First-principles data

| formula | space group | system | method | remark | result | experiment |
|---|---|---|---|---|---|---|
| CrIrTe | Cmcm, No. 63 | - | r2SCAN+D3(BJ) | - | reflectance (589 nm) 55.32 %; real refractive index (589 nm) 4.907; imaginary refractive index (589 nm) 3.006; real refractive index (193 nm) 1.531; imaginary refractive index (193 nm) 1.883 | - |
| MoPt<sub>2</sub>Te<sub>6</sub> | C2/m, No. 12 | - | MGGAC | - | calculated electronic band gap 0.00 eV | - |
| PdNiIn<sub>4</sub> | P4/mmm, No. 123 | - | PET-OMat-S (machine-learned potential) | - | V/N 21.4 Å3/atom | - |
| CaYCu2Sn2 | P-3m1 | - | DFT-r2SCAN | - | unit-cell parameter a 4.524 Å; unit cell dimension c 7.603 Å; density ρ 6.080 g/cm³; mean nearest-neighbor separation 2.808 Å | - |
| MoWN2 | P-6m2 | at 20 GPa | DFT-r2SCAN | - | volumetric strain -4.651 % | - |
| potassium tetrachloroplumbate(II) | C2/m, No. 12 | - | DFT-r2SCAN | - | bulk modulus B 17 GPa | - |
| TiAlN2 | Pmmn | - | DFT-PBEsol | - | V/N 10.4 Å3/atom | - |
| SbSeO | I4/mmm, No. 139 | - | DFT-r2SCAN | - | unit-cell parameter a 3.880 Å; unit cell dimension c 15.32 Å; density ρ 6.241 g/cm³; mean nearest-neighbor separation 2.308 Å | - |
| InBiTa<sub>2</sub>O<sub>8</sub> | I-4, No. 82 | with the lattice vectors of InBiV<sub>2</sub>O<sub>8</sub> | DFT-r2SCAN | - | electron effective mass m* 0.89 m₀ | - |
| Pb<sub>3</sub>CdBi | P2<sub>1</sub>/m, No. 11 | with the lattice vectors of In<sub>3</sub>CdBi | DFT-PBEsol | - | bulk modulus B 76 GPa | - |
| magnesium orthostannate | C2/m, No. 12 | - | DFT-HSE06 | doubtful: it includes the strain energy of another functional's geometry | formation enthalpy -2.29 eV atom⁻¹ | - |
| V<sub>3</sub>PdCu | I4mm, No. 107 | -1.5% biaxial strain parallel to (001) | DFT-r2SCAN | - | calculated electronic band gap 0.00 eV | - |
| Cu<sub>3</sub>MnO<sub>4</sub> | Cmmm, No. 65 | - | optB86b-vdW | - | magnetization M 0.11 μB/atom | - |
| C<sub>16</sub>H<sub>24</sub>Cl<sub>2</sub>N<sub>2</sub>O<sub>4</sub> | P-1, No. 2 | +2% biaxial strain parallel to (001) | r2SCAN+D3(BJ)-ATM | - | strain energy 0.456 meV atom⁻¹; mean biaxial stress (tension positive) 0.405 GPa | - |
| Cd<sub>3</sub>Be<sub>2</sub>S<sub>5</sub> | Imm2, No. 44 | - | PBEsol+D3(BJ) | - | electron effective mass m* 0.20 m₀ | - |
| Rb<sub>2</sub>NbBr<sub>2</sub>I<sub>4</sub> | C2/m, No. 12 | uniaxial [100] strain of +1.5% | vdW-DF3-opt1 | - | near-Fermi-level density of states (DOS, window half-width ≈ 0.2 eV) 1.107 states/eV per atom | - |
| ordered GaSe<sub>0.5</sub>S<sub>0.5</sub> | P2/m, No. 10 | - | HSE06+D3 | - | calculated electronic band gap 2.15 eV | - |
| LaCuS<sub>3</sub> | R-3c, No. 167 | - | DFT-HSE06 | - | calculated electronic band gap 0.00 eV | - |
| FeNi<sub>8</sub>Ag<sub>2</sub> | C2/m, No. 12 | - | EAM (force field) | - | V/N 12.4 Å3/atom | - |
| C<sub>10</sub>H<sub>14</sub>O<sub>4</sub>Pt | P-1, No. 2 | P = 6 GPa | DFT-HSE06 | doubtful | direction-averaged hole mass m<sub>h</sub> (harmonic mean) 1.287 m₀ | - |
| FeCo2Ni9 | P4/mmm | at 4 GPa | optPBE-vdW | - | magnetization M 0.95 μB/atom | - |
| Rb₂RuF₆ | P3̄m1 | - | DFT-PBEsol | - | density ρ 4.391 g/cm³; mean nearest-neighbor separation 2.158 Å; unit-cell parameter a 5.917 Å; unit cell dimension c 4.813 Å; mean distance between the rubidium site and the 12 closest atoms 2.996 Å | - |
| plutonium monosilicide | F-43m, No. 216 | - | DFT-PBEsol | not the ground state | magnetization M 2.52 μB/atom | PuSi (Pnma): saturation moment per atom 0.165 μB (saturation magnetisation) |
| Mn<sub>2</sub>Co<sub>3</sub>Al | Cmmm, No. 65 | uniaxial [001] strain of +0.5% | DFT-PBEsol | - | near-Fermi-level density of states (DOS, window half-width ≈ 0.2 eV) 0.434 states/eV per atom; spin polarisation near the Fermi level 89.02 %; largest single-site spin moment (m<sub>max</sub>) 2.646 μB; strain energy 0.139 meV atom⁻¹; stress along the uniaxial loading direction (positive for tension) 0.926 GPa | - |